Formula, Space group, System, experiment, Method, Remark, Result
cubic Sc-Mg-Pt-Au compound ScMgPtAu, F-43m, -, -, r2SCAN, -, crystallographic density D_x 10.95 g/cc; decomposition energy ΔE_d (compound minus competing phases) 15 meV per atom; cohesive energy 4.65 eV per atom; DOS at the Fermi level 0.45 per eV per atom
cubic rubidium osmium niobium oxide (Rb2OsNbO6), Fm-3m, -, -, r2SCAN, -, largest local moment 1.08 μB; absolute spin polarisation at the Fermi level 0.0 %
perovskite KNiF3, Pm-3m, -, "band gap = 6.2 eV (cubic perovskite, approximate value), density = 3.99 g/cm³ (perovskite)", HSE06, -, computed minimum direct band gap 6.19 eV; crystallographic density D_x 3.93 g/cc; decomposition energy ΔE_d (compound minus competing phases) -17 meV per atom
hexagonal MgTa2B4C, P6_3/mmc, -, -, r2SCAN, -, computed E_gap 0.00 eV
tetragonal yttrium manganese silicide (YMn2Si2), I4/mmm, -, -, r2SCAN, -, formation energy per atom -0.63 eV per atom
orthorhombic calcium iridium oxide (CaIrO3), Cmcm, -, "saturation moment per atom = 0.008 μB (polycrystal, 5 K, SQUID magnetometry)", r2SCAN, the magnetic order is undecided, largest local moment 0.41 μB; saturation magnetic polarisation J_s 0.00 T; absolute spin polarisation at the Fermi level 0.0 %; energy gain of the FM state over the most stable alternative spin configuration -2 meV per magnetic atom
Li4Fe5(PO4)6, P1, -, -, r2SCAN+U, -, crystallographic density D_x 3.26 g/cc; decomposition energy ΔE_d (compound minus competing phases) 28 meV per atom
HfN2, P63/mmc, -, -, r2SCAN+D4, -, crystallographic density D_x 8.53 g/cc; decomposition energy ΔE_d (compound minus competing phases) 745 meV per atom
tetragonal Mn-Co-Al compound MnCoAl2, P4/mmm, -, -, r2SCAN, -, crystallographic density D_x 5.62 g/cc; decomposition energy ΔE_d (compound minus competing phases) 19 meV per atom; cohesive energy 4.20 eV per atom; DOS at the Fermi level 0.33 per eV per atom
cubic gadolinium hafnium hydride (GdHf3H8), Pm-3m, -, -, r2SCAN, -, cell volume per atom 9.4 Å³/atom
SrCaMnSb2, Cc, -, -, HSE06, -, computed minimum direct band gap 1.36 eV; crystallographic density D_x 4.54 g/cc
tetragonal Cs-Mg-Pb compound Cs2Mg5Pb3, I4/mmm, -, -, r2SCAN, -, formation energy per atom -0.24 eV per atom
trigonal KLuP2S6, P312, -, -, r2SCAN, -, formation energy per atom -1.09 eV per atom
monoclinic potassium manganese oxide (KMnO2), C2/m, -, -, r2SCAN+U+rVV10, -, cell volume per atom 13.1 Å³/atom
cubic Li-Ti-Ru-Ga compound LiTiRuGa, F-43m, -, -, r2SCAN, the magnetic order is undecided, largest local moment 0.44 μB; saturation magnetic polarisation J_s 0.12 T; absolute spin polarisation at the Fermi level 19 %; energy gain of the FM state over the most stable alternative spin configuration 2.4 meV per magnetic atom
monoclinic Si3BN5, C2/m, -, -, r2SCAN, -, formation energy per atom -1.20 eV per atom
LiAlS2, Pna21, wavelength: 2090, -, "crystal optics for second-harmonic generation (r2SCAN's bands, shifted to HSE06's gap)", -, birefringence Δn at 2090 nm 0.031; shortest wavelength generated by phase-matched frequency doubling 661 nm
tetragonal sodium platinum hydride (Na2PtH4), I4/mmm, -, -, "an optimally tuned hybrid (PBE-based, with a spin-orbit correction)", -, computed E_g^dir − E_g (optimally tuned hybrid) 0.00 eV
cubic KB3H3, Fm-3m, -, -, PBE, -, crystallographic density D_x 1.40 g/cc; decomposition energy ΔE_d (compound minus competing phases) 46 meV per atom; cohesive energy 4.08 eV per atom
CoTeO3, Pnma, -, -, r2SCAN+U, -, crystallographic density D_x 6.41 g/cc; decomposition energy ΔE_d (compound minus competing phases) 32 meV per atom
orthorhombic ScVAs2Te2, Imm2, -, -, r2SCAN, -, modulus of rigidity (G) 47.5 GPa; modulus of elasticity in tension 114 GPa
tetragonal cesium silver mercury fluoride (Cs2AgHgF6), I4/mmm, -, -, r2SCAN+rVV10, -, computed minimum direct band gap 0.79 eV
NaInTe2, I4/mcm, -, -, HSE06 with spin-orbit coupling, -, computed E_gap 1.28 eV
monoclinic silver phosphide (AgP2), P2_1/c, -, -, HSE06, -, computed E_gap 1.23 eV
triclinic Bi2AlS2Cl5, P-1, -, -, PBE, -, formation energy per atom -1.02 eV per atom
chalcopyrite AgAlS2, I-42d, -, "band gap = 3.13 eV (single crystal, room-temperature gap)", G0W0 with the Wannier-Mott model (from r2SCAN), with the Wannier-Mott model standing in for that equation, computed optical gap E_opt from G_0W_0 plus the Bethe-Salpeter equation 3.40 eV
orthorhombic cerium chromium nitride (Ce2CrN3), Immm, -, -, r2SCAN, -, cell volume per atom 13.6 Å³/atom
monoclinic nickel titanium sulfide (NiTi2S4), Cm, -, -, r2SCAN+rVV10, -, crystallographic density D_x 3.98 g/cc; decomposition energy ΔE_d (compound minus competing phases) -2 meV per atom; cohesive energy 5.23 eV per atom
Sc2B3C, Pmm2, -, -, r2SCAN+rVV10, -, formation energy per atom -0.83 eV per atom
Li2MgTiO4, Pmn21, -, -, r2SCAN, -, cell volume per atom 11.1 Å³/atom
Cs4CaCdSe4, I222, start: r²SCAN, -, GW (G₀W₀@r2SCAN), -, computed E_gap 3.90 eV
hexagonal yttrium cobalt germanide (Y5CoGe3), P6_3/mcm, -, -, r2SCAN, -, crystallographic density D_x 5.69 g/cc; decomposition energy ΔE_d (compound minus competing phases) 137 meV per atom; cohesive energy 4.80 eV per atom; DOS at the Fermi level 0.45 per eV per atom